{"formula": "Al₈C₃N₄", "sg": "R3̄m", "case": "In_{Al} (next to 1 N), 1 in 24", "xc": "DFT-PBEsol", "substitution energy E_sub [eV]": 2.75}
{"formula": "Zr8C5N3", "sg": "R-3m", "case": "B substituting for C (site 2 of 3), 1 in 10", "xc": "DFT-HSE06", "substitution energy E_sub [eV]": 0.97}
{"formula": "Cd₃HgZn₃Te₇", "sg": "Cm", "case": "Al_{Zn} (site 2 of 3), 1 in 9", "xc": "DFT-HSE06", "theoretical widest gap in the density of states around EF [eV]": 1.346, "theoretical electronic gap between occupied and empty levels [eV]": 0.000}
{"formula": "MoCo₂Pt", "sg": "I4̄m2", "xc": "DFT-r2SCAN", "density of states within about 0.2 eV of the Fermi energy [states/eV per atom]": 0.566, "avg. Fermi velocity vF [10⁵ m/s]": 3.294, "spin polarisation near the Fermi level [%]": 19.12, "maximum local spin moment [μB]": 1.713}
{"formula": "Ta₅Pt(100)", "sg": "C2/m", "case": "14.4 Å film", "xc": "HISS", "theoretical Eg [eV]": 0.00}
{"formula": "BaAuIn₂Si", "sg": "I4mm", "xc": "DFT-HSE06", "remark": "doubtful: it includes the strain energy of another functional's geometry", "ΔHf [eV per atom]": -0.49}
{"formula": "KLiO(001)", "sg": "Cmce", "case": "6.4 Å film", "xc": "HSEsol", "EA [eV]": 1.45}
{"formula": "Cu2CdSiS4", "sg": "Pmn21", "case": "Rh substituting for Cd, 1 in 4", "xc": "DD-r²SCANH", "remark": "doubtful", "theoretical widest gap in the density of states around EF [eV]": 0.909, "expt.": "undoped Cu2CdSiS4 (Pmn21): optical gap 2.52 eV (at an unstated temperature, by diffuse reflectance spectroscopy)"}
{"formula": "γ-nickel", "xc": "OFR2", "density of states within about 0.4 eV of the Fermi energy [states/eV per atom]": 1.363, "spin polarisation near the Fermi level [%]": -71.14, "maximum local spin moment [μB]": 0.673, "expt.": "ordered moment 0.6 μB (fcc, for Ni, 0 K, neutron diffraction)"}
{"formula": "Ga2NP", "sg": "Cm", "case": "neutral Ga vacancy (site 1 of 4), 32-atom cell, from the pure elements", "xc": "WC", "remark": "doubtful: it includes the strain energy of another functional's geometry", "E_form [eV]": 2.44}
{"formula": "Ta₅B₂Ge", "sg": "Fmmm", "case": "Zr_{Ta} (4-fold site), 1 in 20", "xc": "DFT-HSE06", "substitution energy E_sub [eV]": 1.31}
{"formula": "Hf2FeCu", "sg": "P4/mmm", "case": "(110) surface, 8.8 Å film", "xc": "DFT (LDA)", "remark": "doubtful: it includes the strain energy of another functional's geometry", "specific surface energy [J m⁻²]": 1.97}
{"formula": "Ba4AuGa", "sg": "P4/mmm", "xc": "DFT-PBEsol", "density of states within about 0.4 eV of the Fermi energy [states/eV per atom]": 0.964}
{"formula": "Au₄Zn₃In", "sg": "P4/mmm", "case": "neutral V_{Zn} (site 1 of 3), 32-atom cell", "xc": "DFT (LDA)", "remark": "doubtful", "density of states within about 0.4 eV of the Fermi energy [states/eV per atom]": 0.279}
{"formula": "HgZn2S2Se", "sg": "R3m", "xc": "Stillinger-Weber (force field)", "remark": "without LO-TO splitting", "highest optical phonon frequency at Γ [cm⁻¹]": 451}
{"formula": "HfRuCoAl", "sg": "F-43m", "case": "(110) surface, 8.6 Å film", "xc": "DFT-r2SCAN", "specific surface energy [J m⁻²]": 2.52}
{"formula": "Hf6CN", "sg": "P-31c", "case": "Cl substituting for C, 25% Cl", "xc": "DFT (LDA)", "density of states within about 0.4 eV of the Fermi energy [states/eV per atom]": 0.669}
{"formula": "ScAg₂CoF₇", "sg": "Imma", "xc": "r²SCAN+rVV10", "remark": "not the ground state; doubtful: the run may have ended in a false, metastable or unconverged electronic or spin state", "maximum local spin moment [μB]": 2.654}
{"formula": "In₅GaP₂As₄", "sg": "P3m1", "case": "neutral In_{P} (next to 4 In), 36-atom cell, from the pure elements", "xc": "PET-OMat-S (machine-learned potential)", "E_form [eV]": 2.08}
{"formula": "BaHCl₂", "sg": "P2/m", "xc": "DFT-r2SCAN", "theoretical Eg [eV]": 6.09}
{"formula": "PtNi5Ga2", "sg": "I4/mmm", "case": "Cu substituting for Pt, 1 in 4", "xc": "DFT-r2SCAN", "substitution energy E_sub [eV]": 0.57}
{"formula": "ScAuSn(101̄0)", "sg": "P6₃mc", "case": "11.8 Å film", "xc": "DFT-PBEsol", "specific surface energy [J m⁻²]": 1.50}
{"formula": "SrIn₆Ga₂", "sg": "P4/mmm", "xc": "DFT-HSE06", "density of states within about 0.4 eV of the Fermi energy [states/eV per atom]": 0.382}
{"formula": "HfS (hafnium monosulfide)", "sg": "I4₁md", "case": "(110) face, 13.1 Å film", "xc": "HLE16", "EA [eV]": 3.35}
{"formula": "La₃YSb₄", "sg": "Cmmm", "case": "Sc_{Y}, 1 in 4", "xc": "DFT-PBEsol", "density of states within about 0.4 eV of the Fermi energy [states/eV per atom]": 0.203}
{"formula": "Li4HfTi3Rh4Pb4", "sg": "P-43m", "xc": "MACE-MPA-0+D3(BJ) (machine-learned potential)", "average volume per atom [A^3/atom]": 15.9}
{"formula": "ScInTe₂", "sg": "R3m", "case": "Sb_{Te} (site 1 of 2), 1 in 14", "xc": "DFT-HSE06", "density of states within about 0.4 eV of the Fermi energy [states/eV per atom]": 0.100}
{"formula": "ordered YSn₁.₅Si₀.₅", "sg": "C222₁", "xc": "PET-OMAD-S (machine-learned potential)", "highest Gamma-point phonon wavenumber of the calculated cell [cm⁻¹]": 325.3}
{"formula": "Ni3AgSn2Sb", "sg": "Cm", "case": "(010) surface, 8.2 Å film", "xc": "DFT-HSE06", "theoretical Eg [eV]": 0.00}
{"formula": "Sc₃Cu₂Zn", "sg": "P4/mmm", "case": "Sn_{Zn}, 1 in 4", "xc": "DFT-r2SCAN", "density of states within about 0.4 eV of the Fermi energy [states/eV per atom]": 0.695}
{"formula": "Cd₂GeAs₄", "sg": "Pnma", "xc": "DFT-PBEsol", "theoretical widest gap in the density of states around EF [eV]": 0.296, "theoretical electronic gap between occupied and empty levels [eV]": 0.296}
{"formula": "Pt2ZnSi2", "sg": "C2/m", "case": "(110) surface, 16.5 Å film", "xc": "N12", "E_vac − EF [eV]": 4.61}